DFT results

r²SCAN gives a freestanding sheet of Ge2PBr (biaxial in-plane strain ε = -1%) (remark: doubtful) a mean electron effective mass of 0.38 m_e.
HSE06@PBE predicts that LaYAl2O6 [Imm2, No. 44] (sheared by +5.4% between the [001] and [100] axes) has a calculated band gap of 6.05 eV.
GGA-PBEsol predicts that SiGe7 [P-43m, No. 215] (biaxially strained by +0.8% in the (111) plane) has a lattice constant a of 5.676 Å, a density of 4.872 g/cm³, a mean distance to the nearest neighbour of 2.439 Å, a shortest distance from Ge to its first shell of neighbours of 2.421 Å, a longest distance from Ge to its first shell of neighbours of 2.470 Å and a strain normal to the (111) plane of -0.313 %.
DFT-LDA predicts that Al3PAs2 [I-4m2, No. 119] (+2.25% axial strain along [100] at fixed cross-section) has a mean distance to the nearest neighbour of 2.419 Å, a shortest distance from Al to its first shell of neighbours of 2.388 Å and a longest distance from Al to its first shell of neighbours of 2.459 Å.
DFT-LDA predicts that Al4P3As [Amm2, No. 38] (biaxially strained by +2% in the (001) plane) has a hole mass (harmonic mean over directions) of 0.281 m_e.
PET-OMat-S (machine-learned potential) predicts that CsPbBrCl2 [P4/mmm, No. 123] has a bulk modulus of 21 GPa.
GGA-PBEsol gives MoAlB3 [Cm] a formation energy of -0.08 eV/atom.
HSEsol predicts that Zr4HfO10 [R-3m, No. 166] (biaxially strained by +1% in the (0001) plane) has a calculated band gap of 4.98 eV.
DFT-LDA gives NaAsNF [R3m, No. 160] a calculated smallest direct gap of 2.155 eV.
Experimentally, Si3N4 (Fd-3m) has a bulk modulus of 300 GPa (γ (cubic spinel), polycrystal). PET-OMAD-S (machine-learned potential) predicts that spinel Si3N4 has a bulk modulus of 312 GPa.
r²SCAN predicts that Fe2Mn3O8 [Cmce, No. 64] has a net magnetic moment of 0.08 μB/atom.
PET-OMAD-S (machine-learned potential) predicts that Pt6GeSi2 [P-62m, No. 189] has a volume of 14.6 Å³/atom.
r²SCAN gives Lu2NbVO8 [I-4] a calculated smallest direct gap of 3.058 eV.
Experiment gives unstrained BaSnO3 (Pm-3m) a volume of 13.87 Å³/atom (diffraction). GGA-PBEsol gives perovskite BaSnO3 (-1% strain applied along the [001] axis) a volume of 14.0 Å³/atom.
GGA-PBE predicts that W3MoO12 [I4mm] (remark: doubtful: it includes the strain energy of another functional's geometry) has a formation energy of -2.17 eV/atom.
GGA-PBEsol predicts that CaZn2P2 [P-3m1, No. 164] (biaxially strained by +1.5% in the (10-10) plane) has an energy relative to the unstrained cell of 3.652 meV/atom and a mean in-plane stress, positive in tension of 2.286 GPa.